Computed values

formula  symmetry  system  measured  method  remark  result
wurtzite MgSe  P63mc, no. 186  -  -  DFT (PBEsol)  -  lowest optical phonon at the zone centre (negative if imaginary) 54.10 cm⁻¹
barium zinc silicide BaZn4Si3  P4/mmm, no. 123  -  -  PET-OMat-S (machine-learned potential)  -  lowest optical phonon at the zone centre (negative if imaginary) 65.29 cm⁻¹
Cu2Sb-type MnGeAl  -  -  -  MACE-MPA-0 (machine-learned potential)  -  lowest optical phonon at the zone centre (negative if imaginary) -54.31 cm⁻¹
Mg2SeTe  R-3m, no. 166  -  -  PET-OMAD-S (machine-learned potential)  -  lowest optical phonon at the zone centre (negative if imaginary) 78.03 cm⁻¹; mean lattice thermal conductivity at 300 K 2.721 W/(m K); lattice thermal conductivity across the c axis at 300 K 2.620 W/(m K); lattice thermal conductivity along the c axis at 300 K 2.924 W/(m K); mean lattice thermal conductivity at 300 K with a single isotope of each element 2.756 W/(m K)
PtCaSiGe2  I4mm, no. 107  +2.4% biaxial (110) strain at constant perpendicular cell length  -  HSE06 hybrid DFT  -  lowest optical phonon at the zone centre (negative if imaginary) 97.73 cm⁻¹
LaScO3  R3c  -  -  DFT (PBEsol)  -  lowest optical phonon at the zone centre (negative if imaginary) 83.04 cm⁻¹
intermetallic TiAuIn2  P4/mmm, no. 123  ε_[001] = -1.2%, uniaxial  -  r2SCAN meta-GGA  -  lowest optical phonon at the zone centre (negative if imaginary) 56.22 cm⁻¹
lanthanum ruthenium antimonide La3RuSb  Pm-3m, no. 221  -  -  optB88-vdW  -  lowest optical phonon at the zone centre (negative if imaginary) 24.33 cm⁻¹
cesium copper cadmium sulfide CsCuCdS2  Cmme, no. 67  -  -  DFT (PBEsol)  -  lowest optical phonon at the zone centre (negative if imaginary) 12.79 cm⁻¹; mean electronic relative permittivity 5.193; long-wavelength refractive index (mean over directions) 2.279
PdAu2Zn2  R-3m  -0.5% biaxial strain in the (0001) plane  -  HSE06 hybrid DFT  -  lowest optical phonon at the zone centre (negative if imaginary) 94.56 cm⁻¹
ZnLaLuSiO6  R3  -  -  DFT (PBEsol)  -  lowest optical phonon at the zone centre (negative if imaginary) 123.2 cm⁻¹; mean electronic relative permittivity 4.660; long-wavelength refractive index (mean over directions) 2.159; birefringence (extraordinary less ordinary index) -0.060
Ga6AsSb5  P3m1, no. 156  -  -  PET-OMAD-S (machine-learned potential)  -  lowest optical phonon at the zone centre (negative if imaginary) 28.20 cm⁻¹; mean lattice thermal conductivity at 300 K 15.99 W/(m K); lattice thermal conductivity across the c axis at 300 K 16.84 W/(m K); lattice thermal conductivity along the c axis at 300 K 14.28 W/(m K); mean lattice thermal conductivity at 300 K with a single isotope of each element 16.26 W/(m K)
YCoH6  R-3m  -  -  HSE06 hybrid DFT  -  lowest optical phonon at the zone centre (negative if imaginary) 92.63 cm⁻¹
intermetallic RhPt2Al2  P-3m1, no. 164  -  -  SevenNet-l3i5 (machine-learned potential)  -  lowest optical phonon at the zone centre (negative if imaginary) 104.3 cm⁻¹
SbSeBr  P21/m  -  -  rVV10  -  lowest optical phonon at the zone centre (negative if imaginary) 49.26 cm⁻¹
intermetallic Hg2Cd3  C2/m, no. 12  -  -  DFT-LDA  doubtful: it relaxed to a cell whose proportions differ from the given one's by over 8%  lowest optical phonon at the zone centre (negative if imaginary) 50.63 cm⁻¹
epsilon-InSe  -  -  InSe (R3m): thermal conductivity = 8.5 W/(m K) (in the basal plane, 295 K, beam-offset time-domain thermoreflectance); InSe (γ, R3m): thermal conductivity = 0.76 W/(m K) (along c), thermal conductivity = 1.74 W/(m K) (along c)  rev-vdW-DF2  -  lowest optical phonon at the zone centre (negative if imaginary) 13.65 cm⁻¹; mean lattice thermal conductivity at 300 K 5.964 W/(m K); lattice thermal conductivity across the c axis at 300 K 8.379 W/(m K); lattice thermal conductivity along the c axis at 300 K 1.132 W/(m K); mean lattice thermal conductivity at 300 K with a single isotope of each element 6.069 W/(m K)
In2GaAl2N5  I-4m2  -  -  r2SCAN meta-GGA  -  lowest optical phonon at the zone centre (negative if imaginary) 91.37 cm⁻¹; mean electronic relative permittivity 5.777; long-wavelength refractive index (mean over directions) 2.404
Ga5Al3N8  P3m1  -  -  DFT (PBEsol)  -  lowest optical phonon at the zone centre (negative if imaginary) 63.36 cm⁻¹; mean electronic relative permittivity 5.342; long-wavelength refractive index (mean over directions) 2.311; birefringence (extraordinary less ordinary index) 0.035
scheelite-type HfGeO4  -  -  -  r2SCAN meta-GGA  -  lowest optical phonon at the zone centre (negative if imaginary) 143.5 cm⁻¹; mean electronic relative permittivity 4.338; long-wavelength refractive index (mean over directions) 2.083; birefringence (extraordinary less ordinary index) -0.059
Ge3Si6C  Cm  +1.5% uniaxial strain along [001]  -  DFT (PBEsol)  -  lowest optical phonon at the zone centre (negative if imaginary) 92.50 cm⁻¹
Ti6TaSiC4  P-6m2  -  -  PET-MAD-S 1.6 (machine-learned potential)  -  lowest optical phonon at the zone centre (negative if imaginary) 40.48 cm⁻¹
B3PAsSb  P3m1, no. 156  -  -  MACE-MPA-0 (machine-learned potential)  -  lowest optical phonon at the zone centre (negative if imaginary) 90.51 cm⁻¹
TaSnS2Se2  P3m1  -  -  rVV10  -  lowest optical phonon at the zone centre (negative if imaginary) -46.13 cm⁻¹
titanium molybdenum tantalum silicide TiMo2TaSi4  Pmm2, no. 25  ε_[010] = +3%, uniaxial  -  DFT (PBEsol)  -  lowest optical phonon at the zone centre (negative if imaginary) 107.4 cm⁻¹
Ca2PI  R3m, no. 160  -  -  r2SCAN meta-GGA  -  lowest optical phonon at the zone centre (negative if imaginary) 56.39 cm⁻¹; mean lattice thermal conductivity at 300 K 2.169 W/(m K); lattice thermal conductivity across the c axis at 300 K 2.699 W/(m K); lattice thermal conductivity along the c axis at 300 K 1.110 W/(m K); mean lattice thermal conductivity at 300 K with a single isotope of each element 2.179 W/(m K)
scandium tungsten oxide ScWO4  Cmmm, no. 65  -  -  r2SCAN meta-GGA  -  lowest optical phonon at the zone centre (negative if imaginary) 115.6 cm⁻¹
hafnium titanium tin carbide HfTiSn2C4  P3m1, no. 156  biaxial ε_∥ = -3%, (11-20) plane  -  r2SCAN meta-GGA  -  lowest optical phonon at the zone centre (negative if imaginary) 58.09 cm⁻¹; mean electronic relative permittivity 10.81; long-wavelength refractive index (mean over directions) 3.288
intermetallic Ba2ZnPb  Fm-3m, no. 225  -  -  PBEsol+D3(BJ)  -  lowest optical phonon at the zone centre (negative if imaginary) 74.88 cm⁻¹
NaO2Cl  C2/c  -  -  DFT (PBEsol)  -  lowest optical phonon at the zone centre (negative if imaginary) 66.37 cm⁻¹; mean electronic relative permittivity 2.682; long-wavelength refractive index (mean over directions) 1.638
Hg3S2Se  R3m, no. 160  -  -  DFT (PBEsol)  -  lowest optical phonon at the zone centre (negative if imaginary) 20.69 cm⁻¹
Pd4InGaAl4  C2/m  at 9 GPa  -  r2SCAN meta-GGA  -  lowest optical phonon at the zone centre (negative if imaginary) 61.05 cm⁻¹